Q: What does DFT (PBE) give for CsPdF$_{3}$ [P6$_{3}$/mmc]?
A: The mass density is 4.69 g/cm³, the E$_{compound}$ − E$_{competing}$ phases is 163 meV/atom and the crystal binding energy relative to isolated atoms is 3.35 eV atom⁻¹.

Task: estimate the r2SCAN+rVV10 result for AgBiTe$_{2}$ [R$\bar{3}$m].
Answer: net magnetization 0.00 μB/atom

Q: What does DFT (PBE) give for TaVO4 [Cmmm]?
A: The mass density is 7.27 g/cm³, the E$_{compound}$ − E$_{competing}$ phases is 44 meV/atom, the crystal binding energy relative to isolated atoms is 6.90 eV atom⁻¹ and the N(E$_{F}$) is 0.46 per eV per atom.

Task: estimate the rev-vdW-DF2 result for 2H-WSe$_{2}$ [P6$_{3}$/mmc].
Answer: mass density 9.18 g/cm³ and E$_{compound}$ − E$_{competing}$ phases -551 meV/atom
Experimentally, it has a density of 9.35 g/cm³ (2H).

Q: What does DFT (r2SCAN) give for Ta$_{2}$W$_{3}$Os$_{4}$ [Cmcm] (ISPIN = 1)?
A: The mass density is 19.71 g/cm³, the crystal binding energy relative to isolated atoms is 8.01 eV atom⁻¹ and the N(E$_{F}$) is 0.70 per eV per atom.

Q: What does DFT (r2SCAN) give for LiLaMgAu [F$\bar{4}$3m]?
A: The mass density is 6.68 g/cm³, the E$_{compound}$ − E$_{competing}$ phases is 83 meV/atom, the crystal binding energy relative to isolated atoms is 3.11 eV atom⁻¹ and the N(E$_{F}$) is 0.71 per eV per atom.

Q: What does DFT (r2SCAN) give for Ir$_{3}$Hg$_{2}$Zn [P4/mmm]?
A: The net magnetization is 0.00 μB/atom.

Task: estimate the r2SCAN+rVV10 result for AgI [I4/mmm].
Answer: mass density 6.36 g/cm³, E$_{compound}$ − E$_{competing}$ phases 49 meV/atom and crystal binding energy relative to isolated atoms 2.53 eV atom⁻¹
In experiments on AgI (phase not stated), the cohesive energy is 108.3 kcal/mol (experimental atomization energy per formula unit). In experiments on AgI (α, hexagonal, P63mc), the density is 5.683 g/cm³ (293 K).

Task: estimate the DFT (r2SCAN) result for KRh$_{4}$Zn$_{2}$P$_{2}$ [P4/mmm].
Answer: net magnetization 0.00 μB/atom

Q: What does r2SCAN+rVV10 give for Pb2AlSbO6 [R3]?
A: The mass density is 7.06 g/cm³, the E$_{compound}$ − E$_{competing}$ phases is 17 meV/atom and the crystal binding energy relative to isolated atoms is 4.94 eV atom⁻¹.

Q: What does DFT (PBE) give for Na$_{2}$CrCl$_{4}$ [P2$_{1}$/c]?
A: The calculated band gap E$_{g}$ is 1.04 eV.

Task: estimate the r2SCAN linear response result for Zr$_{2}$V$_{3}$Fe [R$\bar{3}$m] (transition: Curie).
Answer: θ$_{CW}$ (linear response) -1039 K

Q: What does DFT (r2SCAN) give for rutile-type WO$_{2}$?
A: The volume is 11.0 Å3/atom.
Experimentally, WO2 (P21/c) has a volume of 11.09 Å³/atom (diffraction).

Q: What does r2SCAN+U+rVV10 give for Bi$_{2}$MnGaO$_{6}$ [P1]?
A: The mass density is 8.70 g/cm³ and the E$_{compound}$ − E$_{competing}$ phases is 32 meV/atom.

Q: What does hybrid DFT (HSE06) give for Mg3Zn3N4 [Pmc21]?
A: The calculated direct gap E$_{g}$^dir is 1.32 eV and the mass density is 4.49 g/cm³.

Q: What does DFT (r2SCAN) give for Mn$_{3}$V$_{3}$O$_{8}$ [C2/m]?
A: The net magnetization is 0.29 μB/atom.